Computed values

According to DFT (PBE), C2NbSc (No. 166) has a V/N of 11.8 Å³/atom. At the GW (G0W0 from PBE) level, KAuSeO6 (P312) (at 12 GPa) shows a calculated smallest direct gap of 3.087 eV. According to DFT (PBEsol), In4PAs2Sb (P3m1) (remark: without LO-TO splitting) has a highest phonon wavenumber at q = 0 (without LO–TO splitting) of 303 1/cm. According to PBE+D3(BJ), Mo2Nb2O11 (No. 166) (on the lattice of V2Mo2O11) has an average electron effective mass of 0.63 m₀. According to MACE-MPA-0 (machine-learned potential), O6Sn2TiZr (No. 99) (remark: doubtful: it relaxed to a cell whose proportions differ from the given one's by over 8%; without LO-TO splitting) has a highest phonon wavenumber at q = 0 (without LO–TO splitting) of 872 1/cm. According to DFT (r2SCAN), CdMg10Tl (No. 5) has a formation enthalpy of -0.03 eV/atom. According to PET-OMAD-S (machine-learned potential), gray tin (elemental tin) (+1.6% uniaxial strain along [001]) has a V/N of 35.0 Å³/atom. As measured, unstrained Sn (Fd-3m) has a volume of 34.19 Å³/atom (diffraction). At the PBE+D3(BJ) level, HfSSe (No. 156) (+1% biaxial strain in the (0001) plane) shows a calculated smallest direct gap of 1.576 eV. At the DFT-LDA level, Al2AsGa2P3 (No. 38) (+1.2% uniaxial strain along [010]) shows a calculated bandgap energy of 1.28 eV. According to DFT (r2SCAN), Co5Pt3Si8 (No. 8) (remark: doubtful: it includes the strain energy of another functional's geometry) has a formation enthalpy of -0.54 eV/atom. At the vdW-DF2 level, B1 lanthanum monoantimonide (remark: doubtful) shows a density of states within about 0.2 eV of the Fermi energy of 0.095 states/eV per atom. At the DFT (PBE) level, Sr2PbRuO6 (I4/m) shows a theoretical density of 6.642 g/cc, an average distance from each atom to its closest neighbor of 2.131 Å, a unit-cell edge length a of 5.797 Å, a lattice parameter c of 8.621 Å and an average nearest-neighbor distance at the 6-coordinate Pb site of 2.321 Å. According to DFT (PBE), melilite-type La2N4O3Si3 has an average electron effective mass of 1.20 m₀. According to MACE-MPA-0 (machine-learned potential), AlRu5Ta2Ti2 (No. 38) (remark: without LO-TO splitting) has a highest phonon wavenumber at q = 0 (without LO–TO splitting) of 313 1/cm. At the PET-OMAD-S (machine-learned potential) level, CaLiY6 (No. 187) shows a K_0 of 30 GPa. At the PBE+U level, Gd2Ge2Pd3 (No. 51) shows a largest local spin magnetic moment μ_spin of 6.940 Bohr magnetons. At the rSCAN level, N4O4Ta3V (No. 8) (remark: doubtful) shows a hole conductivity effective mass (directional harmonic mean) of 1.392 m₀. At the DFT (PBEsol) level, GaInN2 (No. 156) (-1% biaxial strain in the (10-10) plane) shows a V/N of 13.2 Å³/atom. At the DFT (PBE) level, gallium sesquioxide (No. 160) shows a calculated smallest direct gap of 1.702 eV. When Ga2O3 (β, monoclinic, C2/m) is measured, the smallest direct gap is 4.76 eV. At the rVV10 level, CeCo4Si4Y (No. 12) (+2% biaxial strain in the (001) plane, other dimensions held) (remark: doubtful) shows a density of states within about 0.2 eV of the Fermi energy of 0.841 states/eV per atom. According to PBEsol+D3(BJ), CdZnSSe (Pmc21) (+1.2% uniaxial strain along [010]) has a calculated bandgap energy of 0.91 eV. Experiment gives Cd0.5Zn0.5S0.5Se0.5 (wurtzite, P63mc) a band gap of 2.45 eV (film, 300 K, optical transmission). According to optB88-vdW, GaSbSe2Te (No. 8) has a V/N of 27.7 Å³/atom. According to hybrid DFT (HSE06), silicon(IV) oxide (No. 15) (-1.6% biaxial strain in the (010) plane) has a calculated smallest direct gap of 7.442 eV. Experimentally, unstrained SiO2 (P42/mnm) has an optical gap of 8.75 eV (single crystal, 290 K, optical absorption threshold). At the DFT (r2SCAN) level, Ga3Pd7 (No. 12) shows a shortest Ga nearest-neighbour distance of 2.523 Å and a d_max from Ga to its first coordination shell of 2.941 Å.